crystal; symmetry; theory; result; observed
inverse spinel CuFe2O4; Imma, #74; GGA-PBE; "lattice parameter a 5.758 Å; b lattice parameter 5.782 Å; lattice constant c 8.977 Å"; -
YGa2; P6/mmm, #191; LAK; "lattice parameter a 4.235 Å; lattice constant c 4.168 Å"; a = 4.217, c = 4.111 Å (diffraction)
zinc-blende AlAs; -; vdW-DF2; lattice parameter a 5.828 Å; a = 5.662 Å
B2 TiOs; Pm-3m; r2SCAN-L; lattice parameter a 3.090 Å; a = 3.077 Å (B2)
CsCdAuS2; Cmme, #67; HSE06+D3; "lattice parameter a 6.468 Å; b lattice parameter 13.784 Å; lattice constant c 6.004 Å"; a = 6.583, b = 14.055, c = 6.037 Å (diffraction, on the paper's own axes)
La4FeSb2S10; Pbcm, #57; GGA-PBEsol; "lattice parameter a 14.918 Å; b lattice parameter 7.509 Å; lattice constant c 13.006 Å"; a = 15.066, b = 7.59, c = 13.341 Å (293 K, diffraction, on the paper's own axes)
B2 TiNi; Pm-3m, #221; optB86b-vdW; lattice parameter a 2.987 Å; a = 3.015 Å (B2, 298 K)
BiTaO4; Pnna; RPBE; "lattice parameter a 5.810 Å; b lattice parameter 12.032 Å; lattice constant c 5.103 Å"; a = 5.638, b = 11.773, c = 4.961 Å (diffraction, on the paper's own axes)
YCd4O(BO3)3; Cm, #8; vdW-DF3-opt2; "lattice parameter a 7.932 Å; b lattice parameter 15.747 Å; lattice constant c 3.492 Å; unit-cell angle β 99.74 deg"; -
rock-salt BaSe; -; vdW-DF2; lattice parameter a 6.789 Å; a = 6.6 Å (cubic, 298 K)
CsDyCdSe3; Cmcm, #63; LDA; "lattice parameter a 4.157 Å; b lattice parameter 15.464 Å; lattice constant c 10.804 Å"; a = 4.242, b = 15.827, c = 11.083 Å (153 K, diffraction, on the paper's own axes)
La3Si2; P4/mbm, #127; r2SCAN0; "lattice parameter a 7.975 Å; lattice constant c 4.482 Å"; a = 7.87, c = 4.5 Å